Calculated properties

DFT-PBEsol gives AlAs2Sc (No. 123) a mean Fermi velocity of 5.920 10⁵ m/s, a shear modulus (Hill average) of 44.19 GPa, a Young's modulus (Hill average) of 113.4 GPa, an elastic constant C11 of 155.4 GPa, an elastic constant C12 of 73.61 GPa and an elastic constant C13 of 40.03 GPa.
HSE06@PBE gives HfZrO4 (P21/c) a calculated band gap of 5.61 eV.
DFT-PBE gives Li3As (lithium arsenide) (No. 225) a volume of 14.4 Å³/atom. As measured, Li3As (P63/mmc) has a volume of 16.27 Å³/atom (diffraction).
MACE-MPA-0 (machine-learned potential) predicts that Al2NbNi (No. 119) (biaxially strained by +3% in the (001) plane) (remark: without LO-TO splitting) has a highest zone-center phonon of 314 cm-1.
rev-vdW-DF2 gives Ge2InTaTe8 (No. 8) (uniaxial strain ∥ [010]: +0.75%) a calculated band gap of 0.00 eV.
PBE+D3(BJ) gives SSnTe (No. 160) (under 2 GPa) a density of states within about 0.2 eV of the Fermi level of 0.605 states/eV per atom and a mean Fermi velocity of 6.545 10⁵ m/s.
rev-vdW-DF2 gives C11Pb (No. 187) a density of states within about 0.4 eV of the Fermi level of 0.101 states/eV per atom.
PET-MAD-S 1.6 (machine-learned potential) gives CoB (cobalt monoboride) (No. 62) (biaxially strained by +1.6% in the (001) plane) a volume of 7.7 Å³/atom. In the lab, unstrained CoB (Pnma) shows a volume of 7.86 Å³/atom (diffraction).
DFT-PBEsol predicts that hcp aluminum ((0001) biaxial strain, ε∥ = +1%, ε⊥ = 0) has a lowest optical phonon at the zone centre (negative if imaginary) of 138.5 cm⁻¹.
DFT-PBEsol predicts that Li2HgPb (P63/mmc) (on the lattice of Li2MgPb) (remark: doubtful: differences from other cells or methods may come from unequal k-meshes, smearings or other settings) has a lowest optical phonon at the zone centre (negative if imaginary) of -50.39 cm⁻¹.
DFT-PBEsol gives Mg2SiO4 (magnesium orthosilicate) (No. 164) (biaxially strained by +3% in the (10-10) plane) a lattice constant c of 4.934 Å, a density of 3.065 g/cm³, a mean distance to the nearest neighbour of 1.785 Å, a shortest distance from Mg to its first shell of neighbours of 2.087 Å, a longest distance from Mg to its first shell of neighbours of 2.296 Å and a strain normal to the (10-10) plane of -2.083 %. When unstrained Mg2SiO4 (forsterite, Pnma) is measured, the density is 3.2 g/cm³.
PET-OMat-S (machine-learned potential) gives RbKMg2F6 (P4/mmm) (-1.6% biaxial strain in the (001) plane) a volume of 13.4 Å³/atom.
SevenNet-0 (machine-learned potential) predicts that RuNiCu (P3m1) has an elastic constant C44 of 54.85 GPa, a Poisson's ratio (Hill average) of 0.366, a longitudinal speed of sound in a polycrystal of 4.754 km/s, a transverse speed of sound in a polycrystal of 2.188 km/s and an elastic Debye temperature of 317.8 K.
DFT-PBEsol gives GaIn3Pt2 (No. 115) (under 1.5 GPa) a density of states within about 0.2 eV of the Fermi level of 0.385 states/eV per atom.
PBEsol+D3(BJ) predicts that Mg4SeTe3 (No. 115) (remark: doubtful: it includes the strain energy of another functional's geometry) has a formation energy of -0.84 eV/atom.
DFT-PBEsol predicts that Fe2Pd3Pt2 (No. 139) has a density of states within about 0.2 eV of the Fermi level of 1.291 states/eV per atom, a spin polarisation near the Fermi level of -24.11 % and a largest spin moment on one atom of 2.907 μB.
DFT-PBE gives HgSbSe2 (P3m1) a calculated band gap of 0.00 eV.
DFT-PBEsol predicts that inverse Heusler Fe2NiSi (under 10 GPa) has a density of states within about 0.2 eV of the Fermi level of 1.020 states/eV per atom, a mean Fermi velocity of 2.704 10⁵ m/s, a spin polarisation near the Fermi level of -50.15 % and a largest spin moment on one atom of 2.384 μB.
rev-vdW-DF2 predicts that SnS (tin monosulfide) (No. 44) has a lattice constant a of 4.112 Å, a lattice constant b of 5.811 Å, a lattice constant c of 4.118 Å, a density of 5.089 g/cm³, a mean distance to the nearest neighbour of 2.867 Å and a shortest distance from S to its first shell of neighbours of 2.867 Å. Measurements on SnS (Pnma) find a density of 5.08 g/cm³ (288 to 298 K).
DFT-HSE06 predicts that SnO (tin monoxide) (No. 31) has a calculated smallest direct gap of 2.809 eV. As measured, SnO (P4/nmm) has a smallest direct gap of 2.5 eV.
HSE06@PBE predicts that CsNaPb2Cl6 (P4/mmm) has a calculated smallest direct gap of 2.540 eV.
DFT-r2SCAN gives KNbO3 (Pm-3m) (-2.4% uniaxial strain along [111], other dimensions held) a calculated band gap of 1.92 eV.
PET-OMat-S (machine-learned potential) gives Cu3In5SbSn3 (No. 38) (uniaxial strain ∥ [010]: +1.6%) a volume of 24.8 Å³/atom.
DFT-PBEsol gives BaHfO6SrTi (No. 129) a bulk modulus of 174 GPa.